When Sb2S3 (space group #12) is calculated with r²SCAN+D3(BJ) (remark: without LO-TO splitting), the maximum zone-center phonon frequency (no LO-TO splitting) is 342 cm⁻¹.

When Mg3ZnO4 (space group #65) is calculated with PET-OMat-S (machine-learned potential) (remark: without LO-TO splitting), the maximum zone-center phonon frequency (no LO-TO splitting) is 546 cm⁻¹.

When Tl2TeCl6 (space group #225) (+1% uniaxial strain parallel to [001]) is calculated with LDA (remark: without LO-TO splitting), the maximum zone-center phonon frequency (no LO-TO splitting) is 310 cm⁻¹.

We ran PET-MAD-S 1.6 (machine-learned potential) on ZrTiN2 (space group P-6m2) (-0.75% biaxial strain in the (0001) plane) (remark: without LO-TO splitting) and found that its maximum zone-center phonon frequency (no LO-TO splitting) is 683 cm⁻¹.

We ran PBE on TiTaRu2 (space group #225) (remark: without LO-TO splitting) and found that its maximum zone-center phonon frequency (no LO-TO splitting) is 212 cm⁻¹.

When cubic Na2MoO4 (+0.5% uniaxial strain parallel to [001]) is calculated with PBEsol (remark: without LO-TO splitting), the maximum zone-center phonon frequency (no LO-TO splitting) is 895 cm⁻¹. In the lab, unstrained Na2MoO4 (cubic spinel, Fd-3m) shows a highest zone-centre phonon of 888 cm⁻¹ (powder, 300 K, Raman spectroscopy).

When NiCu3Al4 (space group P4/mmm) is calculated with PET-OMat-S (machine-learned potential) (remark: without LO-TO splitting), the maximum zone-center phonon frequency (no LO-TO splitting) is 338 cm⁻¹.

When AlN (space group #225) is calculated with SevenNet-l3i5 (machine-learned potential) (remark: without LO-TO splitting), the maximum zone-center phonon frequency (no LO-TO splitting) is 383 cm⁻¹. In the lab, AlN (F-43m) shows a highest zone-centre phonon of 646 cm⁻¹ (film, infrared spectroscopic ellipsometry).

When AlAs (space group F-43m) (on the lattice of AlP) is calculated with r²SCAN (remark: without LO-TO splitting), the maximum zone-center phonon frequency (no LO-TO splitting) is 404 cm⁻¹. When unstrained AlAs (zinc blende, F-43m) is measured, the highest zone-centre phonon is 363 cm⁻¹ (Raman).

We ran r²SCAN on CsMgBr3 (space group #194) (remark: without LO-TO splitting) and found that its maximum zone-center phonon frequency (no LO-TO splitting) is 326 cm⁻¹.

When CdHgSSe (space group #156) is calculated with PBEsol (remark: without LO-TO splitting), the maximum zone-center phonon frequency (no LO-TO splitting) is 258 cm⁻¹.

When Li2TaNbO6 (space group #148) is calculated with PBEsol (remark: without LO-TO splitting), the maximum zone-center phonon frequency (no LO-TO splitting) is 890 cm⁻¹.

We ran MACE-MPA-0 (machine-learned potential) on wurtzite InN (space group P63mc) (-2.4% biaxial strain in the (11-20) plane) (remark: without LO-TO splitting) and found that its maximum zone-center phonon frequency (no LO-TO splitting) is 561 cm⁻¹. Experimentally, InN (F-43m) has a highest zone-centre phonon of 457 cm⁻¹ (film, Raman scattering).

We ran MACE-MPA-0 (machine-learned potential) on LiPb2ReO6 (space group #225) (remark: without LO-TO splitting) and found that its maximum zone-center phonon frequency (no LO-TO splitting) is 795 cm⁻¹.

We ran PBEsol on SrPbGe2O6 (space group #123) (remark: without LO-TO splitting) and found that its maximum zone-center phonon frequency (no LO-TO splitting) is 677 cm⁻¹.

We ran PET-OMat-S (machine-learned potential) on Zr2NbCN2 (space group #164) (remark: without LO-TO splitting) and found that its maximum zone-center phonon frequency (no LO-TO splitting) is 584 cm⁻¹.

We ran PBEsol on AgCu2Sn (space group #187) (remark: without LO-TO splitting) and found that its maximum zone-center phonon frequency (no LO-TO splitting) is 207 cm⁻¹.

When Zr10Al7 (space group #162) is calculated with PET-OMat-S (machine-learned potential) (remark: without LO-TO splitting), the maximum zone-center phonon frequency (no LO-TO splitting) is 296 cm⁻¹.

We ran PBEsol on Zn2SSe (space group #115) (-1% uniaxial strain parallel to [100]) (remark: without LO-TO splitting) and found that its maximum zone-center phonon frequency (no LO-TO splitting) is 289 cm⁻¹.

When ScCu2InO4 (space group #164) ((0001) in-plane biaxial strain of +2%, no out-of-plane cell relaxation) is calculated with r²SCAN (remark: without LO-TO splitting), the maximum zone-center phonon frequency (no LO-TO splitting) is 710 cm⁻¹.

When TiN (+2.25% (001) biaxial strain) is calculated with MEAM (force field) (remark: without LO-TO splitting), the maximum zone-center phonon frequency (no LO-TO splitting) is 520 cm⁻¹.

When D022 TiAl3 (under 1.5 GPa) is calculated with EAM (force field) (remark: doubtful: it relaxed to a cell whose proportions differ from the given one's by over 8%; without LO-TO splitting), the maximum zone-center phonon frequency (no LO-TO splitting) is 397 cm⁻¹.

When CuS (space group #131) is calculated with PET-MAD-S 1.6 (machine-learned potential) (remark: without LO-TO splitting), the maximum zone-center phonon frequency (no LO-TO splitting) is 371 cm⁻¹. In experiments on CuS (P63/mmc), the highest zone-centre phonon is 475 cm⁻¹ (film, Raman spectroscopy).

When Hg5SeTe4 (space group #160) is calculated with Stillinger-Weber (force field) (remark: without LO-TO splitting), the maximum zone-center phonon frequency (no LO-TO splitting) is 201 cm⁻¹.